Calculated properties

r²SCAN+rVV10 run on CsCl-type MgRh [Pm-3m] finished: volume per atom = 14.6 Å³/atom; vs experimental value: volume = 14.88 Å³/atom (diffraction)
r2SCAN meta-GGA run on Ti6Ni7 [I4/mmm] finished: volume per atom = 13.1 Å³/atom
r²SCAN+rVV10 run on Y3Cu2 [P4/mbm] finished: volume per atom = 23.2 Å³/atom
r²SCAN+rVV10 run on Li2Tl2GeTe4 [Fmm2] finished: volume per atom = 29.1 Å³/atom
r²SCAN+rVV10 run on Mn (manganese) [Im-3m] finished: volume per atom = 14.7 Å³/atom; vs experimental value: Mn (I-43m): volume = 12.20 Å³/atom (diffraction)
HSE06 hybrid DFT run on Zn4SeS3 [R3m] finished: volume per atom = 20.7 Å³/atom
rev-vdW-DF2 run on SrCu4As2 [R-3m] finished: volume per atom = 16.9 Å³/atom; vs experimental value: volume = 17.08 Å³/atom (diffraction)
r2SCAN meta-GGA run on BaFe2Al9 [P6/mmm] finished: volume per atom = 18.1 Å³/atom
r²SCAN+U run on La4MgMo2O12 [C2/m] finished: volume per atom = 14.6 Å³/atom
r²SCAN+rVV10 run on BaSe2S [P21] finished: volume per atom = 26.8 Å³/atom
r²SCAN+rVV10 run on Mg2HgCdSe4 [I-42m] finished: volume per atom = 27.3 Å³/atom
r²SCAN+U run on Ba2V2Te2O11 [P21/m] finished: volume per atom = 16.4 Å³/atom; vs experimental value: volume = 16.18 Å³/atom (293 K, diffraction)
r2SCAN meta-GGA run on Fe2TiO5 (ferric titanate) [C2/c] finished: volume per atom = 10.3 Å³/atom; vs experimental value: volume = 10.43 Å³/atom (diffraction)
HSE06 hybrid DFT run on Sr5W3O14 [Cc] finished: volume per atom = 14.4 Å³/atom
r²SCAN+rVV10 run on Pr4GeSbTe2 [P2/m] finished: volume per atom = 32.0 Å³/atom
r2SCAN meta-GGA run on pyrochlore gadolinium ruthenate finished: volume per atom = 12.2 Å³/atom
r2SCAN meta-GGA run on KBO2 (potassium metaborate) [R-3c] finished: volume per atom = 14.2 Å³/atom; vs experimental value: volume = 14.37 Å³/atom (diffraction)
r²SCAN+rVV10 run on La4PtSe3 [Cmmm] finished: volume per atom = 28.2 Å³/atom
r²SCAN+U run on spinel cobalt gallate finished: volume per atom = 10.4 Å³/atom
r2SCAN meta-GGA run on Ti6CN3 [P21/m] finished: volume per atom = 11.1 Å³/atom
r²SCAN+rVV10 run on BeSiP2 [I-42d] finished: volume per atom = 16.6 Å³/atom
r2SCAN meta-GGA run on Ba5SrO6 [C2/m] finished: volume per atom = 20.6 Å³/atom
r2SCAN meta-GGA run on BaGeTeO6 [P312] finished: volume per atom = 14.7 Å³/atom
HSE06 hybrid DFT run on Ga2Si2O7 [P21/c] finished: volume per atom = 11.0 Å³/atom
r²SCAN+rVV10 run on AgSn3Se4 [Cmmm] finished: volume per atom = 24.7 Å³/atom
r2SCAN meta-GGA run on VMo2O6 [P42/mnm] finished: volume per atom = 10.6 Å³/atom
r2SCAN meta-GGA run on MgZn4Se5 [P3m1] finished: volume per atom = 23.4 Å³/atom
HSE06 hybrid DFT run on tetragonal double perovskite Sr2GaSbO6 finished: volume per atom = 12.2 Å³/atom
r2SCAN meta-GGA run on Y3S4 [Cmmm] finished: volume per atom = 24.0 Å³/atom
r2SCAN meta-GGA run on CsCuSe2 [P21/c] finished: volume per atom = 33.9 Å³/atom
r²SCAN+rVV10 run on Rb2Au3 [Immm] finished: volume per atom = 28.4 Å³/atom; vs experimental value: volume = 28.51 Å³/atom (diffraction)
r2SCAN meta-GGA run on Ti2Zn3Al3 [Pmmm] finished: volume per atom = 14.9 Å³/atom